DFT results

| Formula | Space group | Theory | Result | expt. |
|---|---|---|---|---|
| AlPd₂Sr₂ | #43 | r2SCAN | ωp (E ∥ a) 2.4 eV; plasma frequency along the b axis 2.9 eV; ħω_p,c 2.0 eV | - |
| HfSb | #198 | PBEsol+SOC | plasma energy ħω_p 3.9 eV; root-mean-square Fermi velocity 0.55 ×10⁶ m/s; Allen–Dynes logarithmically averaged phonon energy 13 meV; coupling-weighted RMS phonon energy 15 meV; λ⟨ω²⟩ 58 meV²; phonon energy at which the cumulative electron-phonon coupling λ(ω) reaches half its total 14 meV | - |
| Y2AgAu3Al4 | P-4m2 | r2SCAN | plasma energy ħω_p 5.4 eV; root-mean-square Fermi velocity 0.72 ×10⁶ m/s; N_↑(EF) + N_↓(EF) 0.42 per eV per atom; electron-phonon coupling parameter λep 0.40; transport electron-phonon coupling constant 0.43; energy below which phonons contribute 50% of the transport coupling constant λtr 12 meV | - |
| Ti4N5 | I4/m | r2SCAN | ωp (E ∥ a) 3.4 eV; ħω_p,c 3.8 eV | - |
| Mg₃Rh₄Si | #139 | r2SCAN | plasma energy ħω_p 5.9 eV; root-mean-square Fermi velocity 0.76 ×10⁶ m/s; Allen–Dynes logarithmically averaged phonon energy 19 meV; coupling-weighted RMS phonon energy 24 meV; λ⟨ω²⟩ 87 meV²; phonon energy at which the cumulative electron-phonon coupling λ(ω) reaches half its total 18 meV | - |
| Ga₄Ti₂Zr | #139 | r2SCAN | ωp (E ∥ a) 3.3 eV; ħω_p,c 5.0 eV | - |
| ε-zirconium dihydride | #139 | r2SCAN | plasma energy ħω_p 3.7 eV; root-mean-square Fermi velocity 0.53 ×10⁶ m/s; N_↑(EF) + N_↓(EF) 0.18 per eV per atom; electron-phonon coupling parameter λep 0.22; transport electron-phonon coupling constant 0.23; energy below which phonons contribute 50% of the transport coupling constant λtr 18 meV | - |
| Zr5CuBi3 | P63/mcm | PBEsol+SOC | plasma energy ħω_p 2.7 eV; root-mean-square Fermi velocity 0.35 ×10⁶ m/s; N_↑(EF) + N_↓(EF) 0.49 per eV per atom; electron-phonon coupling parameter λep 0.30; transport electron-phonon coupling constant 0.34; energy below which phonons contribute 50% of the transport coupling constant λtr 13 meV | - |
| Hf₂NiV₃ | #166 | r2SCAN | plasma energy ħω_p 3.3 eV; root-mean-square Fermi velocity 0.26 ×10⁶ m/s; N_↑(EF) + N_↓(EF) 0.97 per eV per atom; electron-phonon coupling parameter λep 0.68; transport electron-phonon coupling constant 0.68; energy below which phonons contribute 50% of the transport coupling constant λtr 19 meV | - |
| kotulskite (palladium monotelluride) | #194 | r2SCAN | plasma energy ħω_p 5.7 eV; root-mean-square Fermi velocity 0.61 ×10⁶ m/s; N_↑(EF) + N_↓(EF) 0.73 per eV per atom; electron-phonon coupling parameter λep 0.80; transport electron-phonon coupling constant 0.89; energy below which phonons contribute 50% of the transport coupling constant λtr 10 meV | electron–phonon coupling constant = 0.7 (polycrystal, by McMillan's formula, McMillan formula from Tc and a Debye temperature of 200 K) |
| L12 TiPt3 | Pm-3m | PBEsol+SOC | plasma energy ħω_p 2.2 eV; root-mean-square Fermi velocity 0.34 ×10⁶ m/s; Allen–Dynes logarithmically averaged phonon energy 16 meV; coupling-weighted RMS phonon energy 18 meV; λ⟨ω²⟩ 29 meV²; phonon energy at which the cumulative electron-phonon coupling λ(ω) reaches half its total 18 meV | - |
| W2C | Pbcn | PBEsol+SOC | plasma energy ħω_p 4.3 eV; root-mean-square Fermi velocity 0.41 ×10⁶ m/s; Allen–Dynes logarithmically averaged phonon energy 19 meV; coupling-weighted RMS phonon energy 32 meV; λ⟨ω²⟩ 750 meV²; phonon energy at which the cumulative electron-phonon coupling λ(ω) reaches half its total 16 meV | - |
| Hf4AlAs | I422 | r2SCAN | plasma energy ħω_p 2.9 eV; root-mean-square Fermi velocity 0.44 ×10⁶ m/s; Allen–Dynes logarithmically averaged phonon energy 14 meV; coupling-weighted RMS phonon energy 16 meV; λ⟨ω²⟩ 61 meV²; phonon energy at which the cumulative electron-phonon coupling λ(ω) reaches half its total 13 meV | - |
| Al₂Fe₅ | #166 | PBEsol | Drude plasma energy ħω_p in the majority-spin channel 3.6 eV; density of states at the Fermi energy in the majority spin channel 0.24 per eV per atom; EPC constant λ (majority spin) 0.17; spin-resolved λtr for the majority channel 0.18; minority-spin plasma energy 1.4 eV; Fermi-level DOS of minority-spin electrons 0.34 per eV per atom | - |
| AsPd₅Tl | #123 | r2SCAN | plasma energy ħω_p 3.2 eV; root-mean-square Fermi velocity 0.66 ×10⁶ m/s; Allen–Dynes logarithmically averaged phonon energy 12 meV; coupling-weighted RMS phonon energy 15 meV; λ⟨ω²⟩ 27 meV²; phonon energy at which the cumulative electron-phonon coupling λ(ω) reaches half its total 13 meV | - |
| GeIrNd | #62 | r2SCAN | plasma energy ħω_p 3.7 eV; root-mean-square Fermi velocity 0.44 ×10⁶ m/s; N_↑(EF) + N_↓(EF) 0.55 per eV per atom; electron-phonon coupling parameter λep 0.63; transport electron-phonon coupling constant 0.64; energy below which phonons contribute 50% of the transport coupling constant λtr 10 meV | - |
| PrZn₅ | #191 | r2SCAN | plasma energy ħω_p 4.5 eV; root-mean-square Fermi velocity 0.64 ×10⁶ m/s; N_↑(EF) + N_↓(EF) 0.33 per eV per atom; electron-phonon coupling parameter λep 0.55; transport electron-phonon coupling constant 0.52; energy below which phonons contribute 50% of the transport coupling constant λtr 11 meV | - |
| Y3Cu4Si4 | Immm | r2SCAN | plasma energy ħω_p 3.1 eV; root-mean-square Fermi velocity 0.57 ×10⁶ m/s; N_↑(EF) + N_↓(EF) 0.19 per eV per atom; electron-phonon coupling parameter λep 0.17; transport electron-phonon coupling constant 0.18; energy below which phonons contribute 50% of the transport coupling constant λtr 19 meV | - |
| marcasite-type ruthenium dinitride | - | r2SCAN | plasma energy ħω_p 4.0 eV; root-mean-square Fermi velocity 0.41 ×10⁶ m/s; N_↑(EF) + N_↓(EF) 0.33 per eV per atom; electron-phonon coupling parameter λep 0.60; transport electron-phonon coupling constant 0.62; energy below which phonons contribute 50% of the transport coupling constant λtr 31 meV | - |
| ZrTaC2 | R-3m | r2SCAN | plasma energy ħω_p 6.2 eV; root-mean-square Fermi velocity 0.81 ×10⁶ m/s; Allen–Dynes logarithmically averaged phonon energy 30 meV; coupling-weighted RMS phonon energy 46 meV; λ⟨ω²⟩ 1200 meV²; phonon energy at which the cumulative electron-phonon coupling λ(ω) reaches half its total 26 meV | - |
| Al₂CaZn₂ | #139 | r2SCAN | plasma energy ħω_p 6.4 eV; root-mean-square Fermi velocity 0.94 ×10⁶ m/s; Allen–Dynes logarithmically averaged phonon energy 19 meV; coupling-weighted RMS phonon energy 24 meV; λ⟨ω²⟩ 180 meV²; phonon energy at which the cumulative electron-phonon coupling λ(ω) reaches half its total 22 meV | - |
| Ge₂Ni₂Sr | #139 | r2SCAN | plasma energy ħω_p 5.2 eV; root-mean-square Fermi velocity 0.54 ×10⁶ m/s; Allen–Dynes logarithmically averaged phonon energy 8.0 meV; coupling-weighted RMS phonon energy 12 meV; λ⟨ω²⟩ 120 meV²; phonon energy at which the cumulative electron-phonon coupling λ(ω) reaches half its total 7.1 meV | - |
| BPrPt₃ | #99 | r2SCAN | ωp (E ∥ a) 3.7 eV; ħω_p,c 3.8 eV | - |
| Ge₁₂Pt₄Sr | #204 | r2SCAN | plasma energy ħω_p 3.5 eV; root-mean-square Fermi velocity 0.42 ×10⁶ m/s; N_↑(EF) + N_↓(EF) 0.51 per eV per atom; electron-phonon coupling parameter λep 1.04; transport electron-phonon coupling constant 1.02; energy below which phonons contribute 50% of the transport coupling constant λtr 13 meV | electron–phonon coupling constant = 0.7 (polycrystal, by McMillan's formula, McMillan formula from Tc and calorimetric Debye temperature) |